DFT results

At the GFN1-xTB (tight binding) level, ordered Sn0.5Ge0.25Si0.25 (space group P3m1, no. 156) (remark: without LO-TO splitting) shows a highest Γ-point phonon frequency of 354 cm^-1. At the r2SCAN level, Al2NP (space group P3m1, no. 156) (+2% equibiaxial strain in (0001), other strain components zero) (remark: without LO-TO splitting) shows a highest Γ-point phonon frequency of 651 cm^-1. Measurements on GeTe (R3m) find a highest zone-centre phonon of 123 cm⁻¹ (Raman). At the r²SCAN+rVV10 level, α-GeTe (space group R3m) (remark: without LO-TO splitting) shows a highest Γ-point phonon frequency of 148 cm^-1. According to LDA+SOC, ordered Si0.5Ge0.25Sn0.25 (space group P3m1, no. 156) (remark: without LO-TO splitting) has a highest Γ-point phonon frequency of 447 cm^-1. According to PET-OMAD-S (machine-learned potential), Nb2ReTi (space group P2/m, no. 10) (biaxially strained by +1.2% in the (001) plane) (remark: without LO-TO splitting) has a highest Γ-point phonon frequency of 244 cm^-1. According to PBEsol, Al3As2Sb (space group I-4m2, no. 119) (remark: without LO-TO splitting) has a highest Γ-point phonon frequency of 365 cm^-1. According to PET-MAD-S 1.6 (machine-learned potential), Hf2O8TiW (space group C2/m, no. 12) (remark: without LO-TO splitting) has a highest Γ-point phonon frequency of 746 cm^-1. At the PBE level, InAl2P2As (space group P3m1) (+1.12% shear strain between [1-100] and [11-20]) (remark: without LO-TO splitting) shows a highest Γ-point phonon frequency of 409 cm^-1. At the rev-vdW-DF2 level, PtSe4Zr (space group P2/m, no. 10) (remark: without LO-TO splitting) shows a highest Γ-point phonon frequency of 237 cm^-1. According to SevenNet-0+D3(BJ) (machine-learned potential), SnSiO4 (space group I41md) (remark: without LO-TO splitting) has a highest Γ-point phonon frequency of 849 cm^-1. According to r2SCAN, AlRh (space group Pm-3m, no. 221) (lattice fixed to that of NiAl) (remark: without LO-TO splitting) has a highest Γ-point phonon frequency of 370 cm^-1. At the r2SCAN level, L21 Cu2InLa (remark: without LO-TO splitting) shows a highest Γ-point phonon frequency of 151 cm^-1. At the PBEsol level, CsKMgTe2 (space group P-4m2, no. 115) (remark: without LO-TO splitting) shows a highest Γ-point phonon frequency of 226 cm^-1. At the SevenNet-l3i5 (machine-learned potential) level, MgPb2S2Se (space group P-3m1, no. 164) (biaxially strained by +2% in the (0001) plane) (remark: without LO-TO splitting) shows a highest Γ-point phonon frequency of 228 cm^-1. According to PET-OMAD-S+D3(BJ) (machine-learned potential), AsAuBiBr (space group R3m, no. 160) (remark: without LO-TO splitting) has a highest Γ-point phonon frequency of 287 cm^-1. According to PET-MAD-S 1.6+D3(BJ) (machine-learned potential), YSbI6 (space group R3) (remark: without LO-TO splitting) has a highest Γ-point phonon frequency of 175 cm^-1.